DFT results

Crystal & Space group & System & Functional & Result & experiment \\
\hline
Na$_{2}$Cd$_{3}$Te$_{4}$ (sodium cadmium telluride) & P$\bar{4}$3m & - & PBE+D3(BJ) & computed band gap 1.10 eV & - \\
ordered CdS$_{0.6}$Se$_{0.4}$ & Cm & (001) in-plane biaxial strain of +3% & DFT (PBE) & volume 28.0 Å³/atom & - \\
ZnAl$_{6}$SnN$_{8}$ (zinc aluminum tin nitride) & Pm & -3% [010] uniaxial strain & HSE06@PBE & computed smallest direct gap 3.461 eV & - \\
beta-magnesium pyrophosphate & - & - & DFT (r2SCAN) & volume 10.6 Å³/atom & volume = 10.69 Å³/atom (diffraction) \\
niobium pentoxide & Pbam & - & DFT (PBEsol) & energy relative to the I4/mmm structure -63.02 meV/atom & - \\
CdHgZnS$_{3}$ (cadmium mercury zinc sulfide) & P3m1 & - & PBE0 & computed band gap 2.03 eV & - \\
Mo2Se3Te & P3m1 & +0.75% uniaxial strain along [0001] & PBE+D3(BJ) & volume 20.9 Å³/atom & - \\
WMoSe$_{2}$Te$_{2}$ & P$\bar{6}$m2 & - & DFT (PBE) & electron effective mass 0.65 m_e & - \\